{"compound": "zinc-blende aluminum nitride", "method": "PET-MAD-S 1.6 (machine-learned potential)", "cell volume per atom [Å^3/atom]": 10.4, "experiment": "AlN (P63mc): volume = 10.43 Å³/atom (diffraction)"}
{"compound": "BTO", "space_group": "Amm2", "method": "rigid-ion Morse (force field)", "remark": "doubtful", "cell volume per atom [Å^3/atom]": 12.8, "experiment": "volume = 12.87 Å³/atom (diffraction)"}
{"compound": "Lu2Ge2O5", "space_group": "P-3m1", "system": "under 4.5 GPa", "method": "GGA-PBEsol", "cell volume per atom [Å^3/atom]": 13.2}
{"compound": "ordered AlAs0.5Sb0.5", "space_group": "P3m1", "method": "GGA-PBE", "cell volume per atom [Å^3/atom]": 26.9}
{"compound": "ordered Mg0.5Zn0.5O", "space_group": "Pmc21", "system": "-0.8% [100] uniaxial strain", "method": "LDA", "cell volume per atom [Å^3/atom]": 11.6}
{"compound": "melilite-type La2Si3N4O3", "method": "MACE-MPA-0 (machine-learned potential)", "cell volume per atom [Å^3/atom]": 13.1}
{"compound": "MoReS2Se2", "space_group": "P3m1", "method": "r2SCAN+D3(BJ)", "cell volume per atom [Å^3/atom]": 19.0}
{"compound": "2H-tungsten diselenide", "system": "(0001)-plane biaxial strain: -0.5%", "method": "PBE+D3(BJ)", "cell volume per atom [Å^3/atom]": 19.7, "experiment": "unstrained WSe2 (P63/mmc): volume = 20.26 Å³/atom (diffraction)"}
{"compound": "Ag2Li3F5", "space_group": "I4/mmm", "system": "under 3 GPa", "method": "GGA-PBEsol", "cell volume per atom [Å^3/atom]": 10.0}
{"compound": "Sn2TiGeS4Se4", "space_group": "C2", "method": "SCAN", "cell volume per atom [Å^3/atom]": 28.2}
{"compound": "ordered Ga0.75Al0.25P0.5As0.5", "space_group": "Cm", "method": "PET-MAD-S 1.6 (machine-learned potential)", "cell volume per atom [Å^3/atom]": 21.6}
{"compound": "V2CN", "space_group": "P4/mmm", "system": "-2.4% biaxial strain in the (110) plane", "method": "GGA-PBE", "cell volume per atom [Å^3/atom]": 8.5}
{"compound": "ordered Sn1.5Ge1.5As4", "space_group": "R3", "method": "GGA-PBE", "cell volume per atom [Å^3/atom]": 26.1}
{"compound": "Janus SnSSe", "space_group": "P3m1", "method": "LDA", "cell volume per atom [Å^3/atom]": 23.0}
{"compound": "Ba2ZrSnO6", "space_group": "P4/mmm", "system": "optimized at 8 GPa from an initial P4/mmm cell", "method": "GGA-PBEsol", "cell volume per atom [Å^3/atom]": 13.7}
{"compound": "PtPdCl8", "space_group": "Imm2", "method": "RPBE", "cell volume per atom [Å^3/atom]": 25.1}
{"compound": "ordered Pt2Ge0.5Si0.5", "space_group": "P-6m2", "method": "MACE-MPA-0 (machine-learned potential)", "cell volume per atom [Å^3/atom]": 15.3}
{"compound": "Li2IrCd", "space_group": "F-43m", "method": "GGA-PBEsol", "cell volume per atom [Å^3/atom]": 15.1}
{"compound": "MgZn2O3", "space_group": "Cm", "system": "+2% [010] uniaxial strain", "method": "GGA-PBE", "cell volume per atom [Å^3/atom]": 12.4}
{"compound": "Ti2TaCu3", "space_group": "P3m1", "system": "under 10 GPa", "method": "GGA-PBEsol", "cell volume per atom [Å^3/atom]": 13.5}
{"compound": "IrAl5", "space_group": "R-3c", "system": "+0.8% biaxial strain in the (0001) plane", "method": "GGA-PBEsol", "cell volume per atom [Å^3/atom]": 15.0}
{"compound": "ordered Mg0.5Cd0.25Hg0.25Te", "space_group": "Cm", "system": "(001)-plane biaxial strain: -0.75%", "method": "MACE-MPA-0 (machine-learned potential)", "cell volume per atom [Å^3/atom]": 35.6}
{"compound": "MnFe7B4", "space_group": "Cmm2", "method": "MACE-MPA-0 (machine-learned potential)", "cell volume per atom [Å^3/atom]": 9.0}
{"compound": "CsW3Cl9", "space_group": "P-3", "system": "(0001)-plane biaxial strain: +0.8%", "method": "GGA-PBEsol", "cell volume per atom [Å^3/atom]": 26.4}
{"compound": "CdSc2SnO6", "space_group": "P-6m2", "method": "LDA", "cell volume per atom [Å^3/atom]": 12.6}
{"compound": "ferroelectric lithium tantalate", "space_group": "R3c", "method": "LDA", "cell volume per atom [Å^3/atom]": 10.2, "experiment": "volume = 10.57 Å³/atom (293 K, diffraction)"}
{"compound": "copper gallium disulfide", "space_group": "P4/mmm", "method": "LDA", "cell volume per atom [Å^3/atom]": 14.9, "experiment": "CuGaS2 (I-42d): volume = 18.75 Å³/atom (diffraction)"}
{"compound": "YScIr4", "space_group": "F-43m", "method": "PET-OMat-S (machine-learned potential)", "cell volume per atom [Å^3/atom]": 17.5}
{"compound": "ordered AlP0.25As0.75", "space_group": "Cm", "method": "rSCAN", "cell volume per atom [Å^3/atom]": 22.2}
{"compound": "Pb4Sn3Se7", "space_group": "R-3m", "system": "(0001)-plane biaxial strain: +1%", "method": "vdW-DF", "cell volume per atom [Å^3/atom]": 31.7}
{"compound": "Ta2W2MoN5", "space_group": "P3m1", "system": "+0.8% biaxial strain in the (0001) plane", "method": "GGA-PBEsol", "cell volume per atom [Å^3/atom]": 10.4}
{"compound": "TaAl5", "space_group": "P6322", "method": "EAM (force field)", "cell volume per atom [Å^3/atom]": 16.8}